the Ni-Cu compound NiCu4 (R-3m) was studied in EAM (force field), where its lowest Γ-point phonon frequency excluding acoustic modes (imaginary reported as negative) equals 66.91 cm⁻¹.

TaB2 (tantalum boride) (P6_3/mmc) was studied in r²SCAN+rVV10, where its average volume per atom equals 9.7 A^3/atom. In experiments on TaB2 (P6/mmm), the volume is 8.90 Å³/atom (diffraction).

diamond-cubic Ge (Fd-3m) was studied in GFN1-xTB (tight binding), where its modulus of rigidity (Hill average) equals 33.27 GPa, its E_VRH equals 86.05 GPa, its C11 equals 104.4 GPa, its C12 equals 51.94 GPa, its C44 equals 39.00 GPa and its Voigt-Reuss-Hill Poisson ratio ν_VRH equals 0.293. As measured, it has a shear modulus of 53.82 GPa (298 K, quasi-isotropic), a Young's modulus of 130 GPa, a C11 of 124 GPa (diamond, 298 K, ultrasound), a C12 of 48.3 GPa (single crystal, 298 K), a C44 of 67.1 GPa (diamond structure) and a Poisson's ratio of 0.26 (diamond, 300 K).

Within PBE+D3, B2Mg3O6 (Pnnm) (remark: doubtful: it includes the strain energy of another functional's geometry) is found to have a ΔH_f of -2.83 eV per atom.

Gd2GeSi (Amm2) (+0.8% biaxial strain in the (001) plane) was studied in GGA-PBEsol, where its electronic DOS in a window of about ±0.2 eV centered on the Fermi energy equals 0.706 states/eV per atom, its average electron speed at the Fermi level equals 3.223 10⁵ m/s, its spin polarisation in the vicinity of the Fermi level equals -25.76 %, its maximum spin magnetic moment on a single atom equals 6.871 μ_B, its E(ε) − E(0) equals 1.521 meV atom⁻¹ and its ⟨σ_∥⟩ (tension positive) equals 1.527 GPa.

Within GGA-PBE, LiC (Immm) (-0.75% biaxial strain in the (100) plane) is found to have an average volume per atom of 11.6 A^3/atom. In experiments on unstrained LiC (Immm), the volume is 11.99 Å³/atom (diffraction).

Within GGA-PBE, TiRu2IrO8 (P2/m) (+1.6% uniaxial strain along [100]) is found to have an average volume per atom of 10.8 A^3/atom.

LaO2SeTi (P4/mmm) was studied in GGA-PBE, where its crystal density equals 5.967 g cm⁻³, its mean nearest-neighbour distance equals 2.295 angstrom, its cell length a equals 4.062 angstrom, its c lattice constant equals 5.022 angstrom and its average nearest-neighbor distance at the 2-coordinate Se site equals 2.511 angstrom.

W3TlO9 (P6mm) (-1.2% biaxial strain in the (10-10) plane) was studied in GGA-PBE, where its electronic DOS in a window of about ±0.4 eV centered on the Fermi energy equals 0.142 states/eV per atom and its ⟨σ_∥⟩ (tension positive) equals -5.760 GPa.

Within vdW-DF-C09, stishovite (O2Si) (P4_2/mnm) is found to have a ΔE (vs. P41212 phase) of -93.86 meV atom⁻¹.

K3SbBi2O9 (P4/mmm) was studied in GGA-PBEsol (remark: doubtful), where its electronic DOS in a window of about ±0.4 eV centered on the Fermi energy equals 0.227 states/eV per atom.

Within PBE+D3(BJ), ordered MoSe1.5Te0.5 (P-3m1) (P-3m1 atomic arrangement with 24% mixed pairs) (remark: doubtful: the gap is so narrow that the bands may be inverted) is found to have an electron effective mass of 0.60 mₑ.

Cd5SSe2Te2 (R3m) (-1.5% biaxial strain in the (0001) plane) was studied in Stillinger-Weber (force field), where its E(ε) − E(0) equals 3.939 meV atom⁻¹ and its ⟨σ_∥⟩ (tension positive) equals -1.438 GPa.

Hf3SiO8 (Immm) (-2.25% biaxial strain in the (100) plane, other dimensions held) was studied in GGA-PBEsol, where its hole effective mass (harmonic mean over directions) equals 1.631 mₑ, its E(ε) − E(0) equals 19.65 meV atom⁻¹ and its ⟨σ_∥⟩ (tension positive) equals -12.72 GPa.

Within PET-OMat-S (machine-learned potential), MnB2 (manganese boride) (P6/mmm) (+2.25% biaxial strain parallel to (0001), zero out-of-plane strain) is found to have an E(ε) − E(0) of 18.66 meV atom⁻¹ and a ⟨σ_∥⟩ (tension positive) of 16.98 GPa.

Within PET-OMAD-S (machine-learned potential), the Li-Ag-In compound Li2Ag3In3 (Cm) (+3% biaxial strain parallel to (001)) is found to have an E(ε) − E(0) of 10.15 meV atom⁻¹ and a ⟨σ_∥⟩ (tension positive) of 2.756 GPa.

Within GGA-PBE, beta-Y2Si2O7 (C2/m) (+1.6% biaxial strain in the (100) plane) is found to have a longest Y–neighbour distance in the first coordination sphere of 2.342 angstrom and an ε_⊥ (normal to the (100) plane) of -1.320 %.

Within HSE06@PBE, BaMoSe4 (I41/a) is found to have a theoretical bandgap energy of 1.21 eV.

Within GGA-PBE, PtPdSi (platinum palladium silicide) (F-43m) (at the lattice parameters of PtNiSi) (remark: without LO-TO splitting) is found to have a highest optical phonon frequency at Γ of 385 cm⁻¹.

Within PET-OMAD-S+D3(BJ) (machine-learned potential), SSb2Te2 (R3m) is found to have a ΔH_f of -0.17 eV per atom.

Within GGA-PBEsol, TaSiCSn (Pmm2) (-2.4% biaxial strain in the (001) plane, other dimensions held) (remark: doubtful) is found to have an E(ε) − E(0) of 17.75 meV atom⁻¹.

LiAuBr2 (lithium gold bromide) (R-3m) was studied in GGA-PBEsol, where its hole effective mass (harmonic mean over directions) equals 0.699 mₑ.

NaTi4BiO8 (sodium titanium bismuth oxide) (R3m) was studied in LAK (remark: doubtful: it includes the strain energy of another functional's geometry), where its ΔH_f equals -2.68 eV per atom.

Within GGA-PBEsol, the Au-Cu-Al compound AuCuAl4 (I422) (uniaxial strain ∥ [001]: +1%) is found to have an electronic DOS in a window of about ±0.2 eV centered on the Fermi energy of 0.345 states/eV per atom, an E(ε) − E(0) of 0.766 meV atom⁻¹ and a uniaxial tensile stress (negative in compression) of 1.708 GPa.

Ru2PtNiGe4 (ruthenium platinum nickel germanide) (Pm) (+0.8% biaxial strain parallel to (001)) was studied in GGA-PBE, where its cell length a equals 5.748 angstrom, its cell parameter along the b axis equals 3.285 angstrom, its c lattice constant equals 6.462 angstrom, its crystal density equals 10.16 g cm⁻³, its mean nearest-neighbour distance equals 2.456 angstrom and its minimum distance from Ge to its nearest neighbors equals 2.413 angstrom.

Within DFT-LDA, C2GePb3 (P3m1) (P = 2 GPa) is found to have a theoretical bandgap energy of 0.00 eV.

the Ru-Ir compound RuIr (P4/mmm) (at the lattice parameters of NbIr) was studied in DFT-LDA, where its electronic DOS in a window of about ±0.2 eV centered on the Fermi energy equals 1.141 states/eV per atom and its average electron speed at the Fermi level equals 5.785 10⁵ m/s.

Within GGA-PBE, the Lu-Tl compound LuTl3 (Pm-3m) is found to have a ΔH_f of -0.11 eV per atom.

ordered In0.5Al0.5P (R3m) (-1% biaxial strain parallel to (0001)) was studied in GGA-PBE, where its ε_⊥ (normal to the (0001) plane) equals 0.542 %.

Within GGA-PBE, LuInGa2O6 (Cm) (remark: doubtful) is found to have a ΔH_f of -2.15 eV per atom.

Within GGA-PBEsol, Rb2KBiF6 (Fm-3m) is found to have a crystal density of 4.168 g cm⁻³, a mean nearest-neighbour distance of 2.490 angstrom, a cell length a of 9.470 angstrom and an average nearest-neighbor distance at the 6-coordinate Bi site of 2.243 angstrom. Experiment gives it a = 9.369 Å (diffraction).

Within GGA-PBEsol, fcc Cu (remark: doubtful) is found to have a modulus of rigidity (Hill average) of 61.72 GPa, an E_VRH of 166.0 GPa, a C11 of 220.6 GPa, a C12 of 157.5 GPa, a C44 of 96.52 GPa and a Voigt-Reuss-Hill Poisson ratio ν_VRH of 0.345. Experimentally, it has a shear modulus of 48 GPa (fcc), a Young's modulus of 130 GPa (soft), a C11 of 166.1 GPa (single crystal), a C12 of 121.4 GPa (single crystal, 300 K), a C44 of 75 GPa (single crystal, 300 K) and a Poisson's ratio of 0.343 (A1 (fcc)).